Q: What does WC give for RuNi7Si4 (P-3m1) (remark: doubtful: it includes the strain energy of another functional's geometry)?
A: The formation energy from the elements is -0.52 eV per atom.

Q: What does r²SCAN give for tetragonal Sr$_{3}$Hf$_{2}$ZrO$_{9}$ (P4/mmm, tetragonal) ((001) biaxial strain, ε = +3%)?
A: The average electron effective mass is 0.56 m₀.

When MgO (Fm-3m) is measured, the volume is 9.34 Å³/atom (diffraction).
Q: What does GGA-PBEsol give for rhombohedral MgO (R$\bar{3}$m, rhombohedral)?
A: The mean atomic volume is 9.4 A^3/atom.

Q: What does CHGNet 0.3.0 (machine-learned potential) give for tetragonal Sr$_{3}$HfSn$_{2}$O$_{9}$ (P4/mmm, tetragonal)?
A: The mean atomic volume is 14.0 A^3/atom.

Q: What does DFT-LDA give for monoclinic Sn$_{2}$OH$_{2}$ (C2/m, monoclinic) ((010) biaxial strain, ε = -1.5%)?
A: The mean atomic volume is 14.6 A^3/atom.

Task: estimate the PET-OMAD-S+D3(BJ) (machine-learned potential) result for trigonal ScI$_{3}$ (P$\bar{3}$1m, trigonal).
Answer: mean atomic volume 33.3 A^3/atom

Task: estimate the DFT-LDA result for CrFeCl4 (Cm) (-2.4% biaxial strain in the (001) plane).
Answer: net spin moment 1.30 Bohr magnetons per atom

Q: What does rigid-ion Morse (force field) give for orthorhombic GeSi$_{2}$O$_{6}$ (C222, orthorhombic) (uniaxial strain ε = +0.5% along [001])?
A: The mean atomic volume is 14.9 A^3/atom.

Q: What does PET-MAD-S 1.6+D3(BJ) (machine-learned potential) give for rhombohedral LiYPCl (R3m, rhombohedral) ((0001) biaxial strain, ε = +1.5%)?
A: The mean atomic volume is 22.1 A^3/atom.

Q: What does PET-OMat-S (machine-learned potential) give for hexagonal TeN$_{2}$ (P6$_{3}$/mmc, hexagonal) (using the WN$_{2}$ cell parameters)?
A: The min. optical phonon freq. at Γ (imag. as negative) is -121.7 1/cm.

Task: estimate the GGA-PBE result for monoclinic PbBi (C2/m, monoclinic) (+1% strain along the [100] axis, no transverse cell relaxation).
Answer: avg. NN distance r$_{NN}$ 3.200 Å, minimum first-shell distance around Pb 3.154 Å and distance from lead to the furthest atom in its first coordination sphere 3.436 Å

In the lab, Y2Ti2O5S2 (I4/mmm) shows a band gap of 1.9 eV.
Q: What does HSEsol give for Y2Ti2O5S2 (I4/mmm)?
A: The calculated bandgap energy is 1.75 eV.

Task: estimate the GGA-PBE result for trigonal AlB$_{2}$N$_{2}$P (P3m1, trigonal).
Answer: mean atomic volume 9.6 A^3/atom

Q: What does GGA-PBEsol give for In3Ag5O4 (Cm) (at 5 GPa)?
A: The distance from silver to the furthest atom in its first coordination sphere is 2.124 Å and the relative volume variation is -7.691 %.

Q: What does GGA-PBE give for FeB-type TiSi (uniaxial strain ε = +2% along [001]) (remark: without LO-TO splitting)?
A: The highest optical phonon frequency at Γ is 445 1/cm.

Q: What does GGA-PBE give for rhombohedral Li$_{2}$TaSbO$_{6}$ (R3, rhombohedral) ((0001) in-plane biaxial strain of +1%, no out-of-plane cell relaxation)?
A: The calculated direct gap E$_{g}$,dir is 3.527 eV.

Q: What does r²SCAN give for tetragonal BaIn$_{2}$ (P4/nmm, tetragonal) (uniaxial strain ε = -4.5% along [110])?
A: The min. optical phonon freq. at Γ (imag. as negative) is 48.61 1/cm.

Q: What does WC give for YNiAl (P-62m)?
A: The calculated bandgap energy is 0.00 eV.

Task: estimate the PW91 result for cubic TiTa (Pm$\bar{3}$m, cubic).
Answer: calculated bandgap energy 0.00 eV

Task: estimate the PET-MAD-S 1.6 (machine-learned potential) result for cubic Mo$_{6}$AlGe (Pm$\bar{3}$, cubic).
Answer: bulk elastic modulus 188 GPa

Task: estimate the r²SCAN result for trigonal Na$_{2}$Bi$_{2}$Fe$_{2}$O$_{7}$ (P$\bar{3}$m1, trigonal).
Answer: net spin moment 0.00 Bohr magnetons per atom

Q: What does LAK give for monoclinic NaLiMn$_{2}$Se$_{4}$ (Pm, monoclinic)?
A: The net spin moment is 1.00 Bohr magnetons per atom.

Q: What does GGA-PBEsol give for orthorhombic PdAu$_{2}$In$_{3}$ (Cmmm, orthorhombic) ((100) biaxial strain, ε = -1%)?
A: The mean atomic volume is 20.8 A^3/atom.

Q: What does r²SCAN give for a sheet of GeTe (+1% biaxial strain in its plane)?
A: The VBM depth below vacuum is 4.48 eV.

Task: estimate the r2SCAN+rVV10 result for monoclinic Ir$_{2}$Al$_{9}$ (P2$_{1}$/c, monoclinic).
Answer: DOS within ~0.4 eV of E$_{F}$ 0.205 states/eV per atom

Task: estimate the optB88-vdW result for PbSn4Se5 (I4/mmm) (-0.8% biaxial strain in the (001) plane).
Answer: mean atomic volume 28.7 A^3/atom

Q: What does GGA-PBEsol give for monoclinic CsH$_{2}$PO$_{4}$ (P2$_{1}$/m, monoclinic) ([001], [010] shear strain component = +2.25%) (remark: doubtful)?
A: The direction-averaged hole mass m$_{h}$ (harmonic mean) is 5.554 m₀.

Q: What does PET-MAD-S 1.6 (machine-learned potential) give for rhombohedral CdZnTe$_{2}$ (R3m, rhombohedral)?
A: The Voigt–Reuss–Hill shear modulus is 18.48 GPa, the Young's modulus (Voigt–Reuss–Hill average) is 48.31 GPa, the C11 is 68.41 GPa, the C12 is 27.58 GPa, the C13 is 26.00 GPa and the C33 is 79.69 GPa.

Q: What does GGA-PBEsol give for LiPdIn2 (Fm-3m)?
A: The min. optical phonon freq. at Γ (imag. as negative) is 125.1 1/cm.

Task: estimate the GGA-PBEsol result for NaAgO2 (C2/m).
Answer: minimum first-shell distance around Na 2.387 Å and distance from sodium to the furthest atom in its first coordination sphere 2.409 Å

Q: What does GGA-PBE give for L12 TiPt$_{3}$ (Pm$\bar{3}$m, cubic) ((110) in-plane biaxial strain of +1%, no out-of-plane cell relaxation)?
A: The mean carrier speed at the Fermi energy is 2.726 10⁵ m/s, the strain energy is 5.641 meV/atom and the average in-plane normal stress (+ tensile, − compressive) is 5.599 GPa.

As measured, Ba (Im-3m) has a volume of 62.50 Å³/atom (5 K, diffraction).
Task: estimate the GGA-PBEsol result for Ba-I.
Answer: mean atomic volume 58.0 A^3/atom